Calculated properties

Calculations on Ag3In2Sn2 in I4mm (+2% biaxial strain in the (001) plane) with DFT-PBEsol yield an a-axis length of 3.429 angstrom, a lattice parameter c of 25.71 angstrom, a ρ of 8.687 g/cc, a nearest-neighbor distance averaged over all atoms of 2.972 angstrom, a shortest Ag–neighbor distance in the first coordination shell of 2.822 angstrom and a d_max from Ag to its first coordination shell of 3.511 angstrom.
With DFT-PBEsol, we obtain for HfZrMo4O16 in C2/m an a-axis length of 14.71 angstrom, a unit-cell parameter b of 5.966 angstrom, a lattice parameter c of 9.772 angstrom, a ρ of 4.211 g/cc, a nearest-neighbor distance averaged over all atoms of 1.793 angstrom and a conventional-cell β of 123.2 °.
With DFT-r2SCAN, we obtain for triclinic Br6 Ga1 Rb1 in P1 an a-axis length of 6.400 angstrom, a unit-cell parameter b of 6.815 angstrom, a lattice parameter c of 7.442 angstrom, a ρ of 3.366 g/cc and a nearest-neighbor distance averaged over all atoms of 2.510 angstrom.
As measured, unstrained PtCoO2 (delafossite, R-3m) has a = 2.82, c = 17.8 Å. With DFT-r2SCAN, we obtain for PtCoO2 delafossite (-1% uniaxial strain along [1-100]) an a-axis length of 2.803 angstrom, a lattice parameter c of 17.82 angstrom, a ρ of 11.66 g/cc, a nearest-neighbor distance averaged over all atoms of 1.916 angstrom, a shortest Co–neighbor distance in the first coordination shell of 1.888 angstrom and a d_max from Co to its first coordination shell of 1.894 angstrom.
With DFT-r2SCAN, we obtain for CoAlGe in P4/nmm an a-axis length of 3.986 angstrom, a lattice parameter c of 5.497 angstrom, a ρ of 6.029 g/cc and a nearest-neighbor distance averaged over all atoms of 2.406 angstrom.
With DFT-r2SCAN, we obtain for Fe3Pt2Pd in Imma (no spin) an a-axis length of 3.725 angstrom, a unit-cell parameter b of 7.306 angstrom, a lattice parameter c of 11.17 angstrom, a ρ of 14.51 g/cc and a nearest-neighbor distance averaged over all atoms of 2.602 angstrom.
Calculations on orthorhombic Fe2 Ir1 Zn1 in Cmmm (spins parallel) with DFT-PBEsol yield an a-axis length of 5.130 angstrom, a unit-cell parameter b of 7.402 angstrom, a lattice parameter c of 2.621 angstrom, a ρ of 12.32 g/cc and a nearest-neighbor distance averaged over all atoms of 2.565 angstrom.
Calculations on hexagonal Ni1 P1 Pr1 in P63/mmc with DFT-PBE yield an a-axis length of 3.979 angstrom and a lattice parameter c of 16.36 angstrom.